Calculated properties

compound & symmetry & system & method & remark & result & measured \\
\hline
Pb4SSe2Te & P4/mmm & (110) facet, slab thickness = 9.2 Å & r²SCAN & - & ionization energy 4.4 eV & - \\
CrV2S6 & C2/m & atomically thin sheet, 1L & HSE06+D3(BJ) & doubtful: it includes the strain energy of another functional's geometry & formation energy -0.9 eV/atom & - \\
Al2Cu2Co2TiHf & P-4m2 & point defect Ti_Cu⁰, supercell size: 32 atoms & r²SCAN & - & mean outward shift of the defect site's first shell of neighbours 0.016 Å; largest shift of a host atom 0.067 Å & - \\
AgLaBaS3 & P2_1/m & - & GGA-PBEsol & without LO-TO splitting & highest zone-center phonon frequency 285 cm-1 & - \\
Ga4ZnCu3Ca2 & P-4m2 & point defect Ge_Ga (site 3 of 3), substitution level 1/16 & optB88-vdW & - & density of states within about 0.4 eV of the Fermi level 0.403 states/eV per atom & - \\
Li3Co2Hf3 & P-62m & - & PBEsol+DMFT & - & largest lasting moment of a d shell in the paramagnet 0.108 μB; largest instantaneous moment of a d shell 1.414 μB; mass enhancement of the quasiparticles 1.106 & - \\
Ga2Zn4Ba3 & C2/m & point defect v_Zn⁰ (next to 2 Ga and 1 Zn), 27-atom cell, μ_i = μ_i(pure element) & r²SCAN & - & formation energy 0.8 eV & - \\
Ru3Mn8Nb & P3m1 & - & GGA-PBEsol & - & density of states within about 0.4 eV of the Fermi level 1.133 states/eV per atom & - \\
chalcopyrite zinc tin phosphide & I-42d & point defect Rh_Zn, substitution level 1/10 & r2SCAN+D3(BJ) & - & substitution energy 1.3 eV & - \\
rhombohedral double perovskite TaBiBa2O6 & - & point defect Sb_Bi, substitution level 1/4 & B3PW91 & - & calculated widest gap near the Fermi level 3.830 eV; calculated gap between filled and empty levels 3.830 eV & TaBiBa2O6 (R-3): band gap 3.2 eV (film, 40 nm, optical absorption) \\
Ir2NbTiCa & I-4m2 & point defect v_Ca⁰, supercell size: 25 atoms & r²SCAN & - & density of states within about 0.4 eV of the Fermi level 0.661 states/eV per atom & - \\
V10Mo & C2/m & (100) surface, 15.9 Å film & GGA-PBEsol & - & surface energy 3.0 J/m2 & - \\